Calculated properties

Formula  Symmetry  Case  Theory  Remark  Highest Γ-point phonon frequency [1/cm]  observed
Sc4Au6LiCu  I4mm  -  r2SCAN  without LO-TO splitting  428  -
RbAgSnCl6  #149  -  PET-OMat-S (machine-learned potential)  without LO-TO splitting  274  -
YRe2Ga2C  #123  in the YMn2Ga2C lattice  HSE06  without LO-TO splitting  634  -
YTaO4  P4/nbm  -  MACE-MPA-0+D3(BJ) (machine-learned potential)  without LO-TO splitting  786  YTaO4 (C2/c): highest zone-centre phonon 825 cm⁻¹ (powder, Raman at room temperature)
Pt3Pd  #221  in the Pt3Ag lattice  optB86b-vdW  without LO-TO splitting  191  -
Bi2STeBr2  #156  in the Bi2STeCl2 lattice  LDA  without LO-TO splitting  258  -
In2GaAsSb2  #156  -1.5% isotropic strain within the (0001) plane  PBEsol  without LO-TO splitting  217  -
HfZnBi  #139  in the TiZnBi lattice  r2SCAN  without LO-TO splitting  196  -
Al3PAsSb  Cm  -  PBEsol  without LO-TO splitting  413  -
SrPd2GaP  #107  -  PBEsol  without LO-TO splitting  274  -
CaZrBi2  #166  ε_[1-100] = +2.4%, uniaxial  PET-OMat-S (machine-learned potential)  without LO-TO splitting  170  -
InAlO3  #194  at p = 3 GPa  SevenNet-l3i5 (machine-learned potential)  without LO-TO splitting  726  -
TaNbMn  #74  in the TaVMn lattice  PET-OMat-S (machine-learned potential)  without LO-TO splitting  462  -
NbRuBi  F-43m  -  PBEsol  without LO-TO splitting  212  -
Hf2PdAl3  #166  -  rev-vdW-DF2  without LO-TO splitting  463  -
FeSi-type chromium monogermanide  -  -  MACE-MPA-0 (machine-learned potential)  without LO-TO splitting  254  -
NaCdP  #129  -  LDA  without LO-TO splitting  288  -
CrMo2Pd6Zn3  #65  -  PBEsol  not the ground state; without LO-TO splitting  235  -
MoIr2  #63  -  PBEsol  without LO-TO splitting  244  -
TiNbGaC  P-3m1  -  PET-OMat-S (machine-learned potential)  without LO-TO splitting  639  -
Be2CdSe2Te  #36  -  PET-MAD-S 1.6 (machine-learned potential)  without LO-TO splitting  509  -
In5N2PAs2  R3m  -  r2SCAN  without LO-TO splitting  527  -
Y2PdAg  #123  -2% isotropic strain within the (110) plane  r2SCAN  without LO-TO splitting  182  -
AgInSn  #107  -  HSE06  without LO-TO splitting  106  -